DFT results

Co<sub>2</sub>NiTa (I-4m2) | hybrid DFT (HSE06) | net magnetic moment μ: 0.59 μB/atom
K2NiF4-type Ba<sub>2</sub>O<sub>4</sub>Sn, Ca<sub>Sn</sub>, substituted fraction x = 1/5 | DFT (r2SCAN) | lattice parameter along the a axis: 4.205 Å | lattice constant c: 13.33 Å | mean distance between the dopant and its 6 nearest neighbours: 2.240 Å | change in average atomic volume: 2.363 %
In<sub>6</sub>Zr (Fm-3m), H<sub>i</sub><sup>0</sup>, calculated in a cell of 28 atoms | hybrid DFT (HSE06) | DOS within ~0.4 eV of E<sub>F</sub>: 0.458 states/eV per atom
NTiZr (Pmmn) | DFT (r2SCAN) | lattice parameter along the a axis: 3.187 Å | lattice constant b: 4.109 Å | lattice constant c: 6.623 Å | ρ: 5.863 g/cm³ | average nearest-neighbor distance: 2.124 Å | minimum interatomic distance: 2.059 Å
HfTa3Si2 (Fmm2) | PET-OMAD-S (machine-learned potential) | lowest zone-center optical phonon frequency (negative if imaginary): 95.04 cm^-1
Al<sub>4</sub>SiSr<sub>2</sub>Zn<sub>3</sub> (P-4m2), Zn<sub>i</sub><sup>0</sup>, calculated in a cell of 30 atoms | DFT (r2SCAN) | maximum host-atom displacement Δr<sub>max</sub>: 0.435 Å
Ag<sub>2</sub>GaY<sub>8</sub> (100) (C2/m), thickness t = 8.4 Å | DFT (LDA) | DOS within ~0.2 eV of E<sub>F</sub>: 1.286 states/eV per atom
stannite Cu<sub>2</sub>SiTe<sub>4</sub>Zn, Nb<sub>Zn</sub>, substituted fraction x = 1/4 | r²SCAN+D3(BJ)-ATM | substitution energy: 2.01 eV
HgSe<sub>4</sub>Zn<sub>3</sub> (11-20) (P3m1), thickness t = 6.1 Å | DFT (r2SCAN) | E<sub>vac</sub> − E<sub>CBM</sub>: 3.88 eV
AlGa<sub>5</sub>Hf<sub>2</sub> (Cmmm) | DFT (LDA) (remark: doubtful: it includes the strain energy of another functional's geometry) | energy of mixing ΔE<sub>mix</sub> (reference states: HfGa<sub>3</sub> and HfAl<sub>3</sub>, both in space group I4/mmm): 18.28 meV atom⁻¹
AlHg<sub>2</sub>In<sub>7</sub>Sb<sub>8</sub>Te<sub>2</sub> (Pm) | DFT (r2SCAN) | average distance from In to its 4 nearest neighbors: 2.832 Å | average distance from Al to its 4 nearest neighbors: 2.723 Å
MgZnS2 (I-42d), neutral S vacancy, 32-atom cell | hybrid DFT (HSE06) | calculated largest energy gap near the Fermi level: 2.825 eV | calculated energy separation between the highest filled and lowest empty states: 2.825 eV
Co<sub>3</sub>Ge<sub>2</sub>Si<sub>2</sub> (Cm) | SG4 (remark: doubtful: the cell and its end members may not have kept one structure) | energy of mixing ΔE<sub>mix</sub> (reference states: Co<sub>3</sub>Ge<sub>4</sub> and Co<sub>3</sub>Si<sub>4</sub>, both in space group C2/m): 12.38 meV atom⁻¹
Ti2PtCuAl2 (P-6m2) | DFT (r2SCAN) | lattice parameter along the a axis: 4.347 Å | lattice constant c: 5.476 Å
IrRhPd (P-3m1), (10-10) surface, 7.0 Å film | r²SCAN+SOC (remark: doubtful: it includes the strain energy of another functional's geometry) | surface energy σ: 2.38 J m⁻²
Hg3Zn4S7 (I-4m2), Cl substituting for S (site 2 of 4), 1 in 14 | DFT-PBEsol | substitution energy: 0.60 eV
AlCuSe<sub>2</sub> (11-20) (R3m), thickness t = 7.9 Å | HSEsol | calculated minimum direct band gap: 2.302 eV; vs experiment: bulk AlCuSe2 (chalcopyrite, I-42d): band gap 2.67 eV
Al<sub>4</sub>Co<sub>5</sub>W (110) (P4/mmm), thickness t = 5.9 Å | DFT-PBEsol | DOS within ~0.2 eV of E<sub>F</sub>: 0.874 states/eV per atom
Cu<sub>5</sub>Mg (R32), V<sub>Cu</sub><sup>0</sup> (next to 10 Cu and 2 Mg), calculated in a cell of 24 atoms | DFT (r2SCAN) | DOS within ~0.4 eV of E<sub>F</sub>: 0.318 states/eV per atom
Sc4Co2Cu (R-3m), (0001) surface, 14.1 Å film | PET-OMat-S (machine-learned potential) | surface energy σ: 0.91 J m⁻²
MgHgS2 (Pna21) | DFT-PBEsol | harmonic average of the effective mass of holes over crystal directions: 0.513 m_0 | Hill shear modulus: 16.39 GPa | Young's modulus (Voigt–Reuss–Hill average): 44.95 GPa | Poisson's ratio (Voigt–Reuss–Hill average): 0.372 | polycrystalline longitudinal sound velocity: 3.995 km/s
Ag<sub>2</sub>SSb<sub>2</sub>Se<sub>5</sub> (Cm) | DFT-PBEsol | E<sub>form</sub>: -0.11 eV per atom
α-PbO2-type F<sub>2</sub>Mn | DSH | calculated largest energy gap near the Fermi level: 8.022 eV | calculated energy separation between the highest filled and lowest empty states: 8.022 eV | largest local magnetic moment (spin contribution): 4.715 μ_B; vs experiment: F2Mn (rutile, P42/mnm): band gap 9.0 eV, ordered moment 5 μB (for Mn)
D03 Mn<sub>3</sub>Si | DFT (LDA) | DOS within ~0.4 eV of E<sub>F</sub>: 1.087 states/eV per atom | spin polarization around the Fermi energy: 43.94 % | largest local magnetic moment (spin contribution): 1.652 μ_B; vs experiment: ordered moment 0.19 μB (single crystal, for Mn, single-crystal neutron diffraction)